{"formula": "HgO4S", "sg": "Pmn21", "xc": "PET-OMat (a learned potential that was trained on PBE), at its own relaxed structure and not DFT's", "E_f [eV/atom]": -1.00, "experimental value": "formation enthalpy = -707.5 kJ/mol (298 K)"}
{"formula": "Ir", "xc": "DFT-PBE", "lattice parameter a [Å]": 3.871, "experimental value": "a = 3.84 Å"}
{"formula": "tetragonal BaMoO4", "xc": "revPBE", "C33 [GPa]": 66.8, "C44 [GPa]": 21.2, "C66 [GPa]": 21.7}
{"formula": "tetragonal O4PbW", "xc": "r²SCAN0", "V/N [Å³ per atom]": 14.9, "experimental value": "volume = 15.28 Å³/atom (diffraction)"}
{"formula": "C15 LaPt2", "sg": "Fd-3m", "xc": "DFT-PBEsol", "net spin moment [Bohr magnetons per atom]": 0.00}
{"formula": "GdB6", "sg": "Pm-3m", "xc": "r²SCAN+D4", "Gd spin moment [μ_B]": 6.97, "experimental value": "ordered moment = 6.9 μB (for Gd, by neutron diffraction)"}
{"formula": "orthorhombic PtSi", "sg": "Pnma", "xc": "r²SCANh", "E_f [eV/atom]": -0.75, "experimental value": "formation enthalpy = -120 kJ/mol, or -0.62 eV/atom (298.15 K)"}
{"formula": "La5Si3", "sg": "I4/mcm", "xc": "optB88-vdW", "lattice parameter a [Å]": 8.019, "c lattice constant [Å]": 13.833, "experimental value": "a = 7.95 Å"}
{"formula": "rutile MgF2", "sg": "P42/mnm", "xc": "DFT-PBEsol", "static k value": 5.4, "experimental value": "static permittivity = 5.5"}
{"formula": "Br2Hg3Se2", "sg": "C2/m", "xc": "optB86b-vdW", "V/N [Å³ per atom]": 29.2, "experimental value": "volume = 28.79 Å³/atom (diffraction)"}
{"formula": "D022 VPt3", "sg": "I4/mmm", "xc": "vdW-DF2", "E_f [eV/atom]": -0.41, "experimental value": "formation enthalpy = -110 kJ/mol (direct synthesis calorimetry at 1473 K)"}
{"formula": "holmium orthoferrite (FeHoO3)", "xc": "revPBE", "V/N [Å³ per atom]": 11.6, "experimental value": "volume = 11.22 Å³/atom (diffraction)"}
{"formula": "rock-salt EuTe", "sg": "Fm-3m", "xc": "DFT (LDA)", "polycrystalline shear modulus G [GPa]": 29.1, "isotropic Young's modulus [GPa]": 71.6, "Poisson coefficient ν in the isotropic approximation": 0.229, "C11 [GPa]": 125, "C12 [GPa]": 3.5, "C13 [GPa]": 3.5, "experimental value": "C11 = 93.6 GPa (77.6 K), C12 = 6.7 GPa (single crystal, 77.6 K, ultrasonic velocities)"}
{"formula": "layered LiCoO2", "sg": "R-3m", "xc": "B3LYP", "V/N [Å³ per atom]": 8.1, "experimental value": "volume = 8.06 Å³/atom (diffraction)"}
{"formula": "hexagonal La2O2S", "sg": "P-3m1", "xc": "r²SCAN+D4", "V/N [Å³ per atom]": 19.7, "experimental value": "volume = 19.70 Å³/atom (diffraction)"}
{"formula": "Na6OS8Si3", "sg": "P21/c", "xc": "optB88-vdW", "lattice parameter a [Å]": 6.784, "length of lattice vector b [Å]": 14.325, "c lattice constant [Å]": 17.439, "lattice parameter β [°]": 112.34}
{"formula": "tetragonal BW", "xc": "revPBE", "polycrystalline shear modulus G [GPa]": 198, "isotropic Young's modulus [GPa]": 496, "Poisson coefficient ν in the isotropic approximation": 0.253, "C11 [GPa]": 545, "C12 [GPa]": 229, "C13 [GPa]": 228, "experimental value": "BW (β, orthorhombic Bf CrB-type, Cmcm): Young's modulus = 608 GPa"}
{"formula": "MgO", "xc": "r²SCAN+D4", "static k value": 9.6, "experimental value": "static permittivity = 9.64 (295 K, from oscillator fit to reflectance, infrared reflectance)"}
{"formula": "chalcopyrite As2GeZn", "case": "structure from r2SCAN relaxation", "xc": "DFT-HSE06", "calculated band gap E_g [eV]": 1.04, "experimental value": "band gap = 1.15 eV"}
{"formula": "skutterudite RhSb3", "xc": "DFT-HSE06", "lattice parameter a [Å]": 9.263, "experimental value": "a = 9.232 Å (skutterudite, 298 K)"}
{"formula": "huntite-type B4Fe3GdO12", "xc": "DFT-HSE06", "calculated band gap E_g [eV]": 3.77}
{"formula": "MAX-phase AlNTi2", "xc": "r²SCAN+D3", "E_f [eV/atom]": -1.32}
{"formula": "MnAl2O4 spinel", "sg": "Fd-3m", "xc": "DFT-PBEsol", "bulk modulus K [GPa]": 191, "experimental value": "bulk modulus = 200 GPa (single crystal, Brillouin scattering)"}
{"formula": "orthorhombic FeNdO3", "case": "structure optimized with r2SCAN+U", "xc": "DFT-HSE06", "remark": "4f levels left out", "calculated smallest valence-to-conduction band separation at the same k-point [eV]": 3.64, "experimental value": "optical gap = 2.06 eV (orthorhombic)"}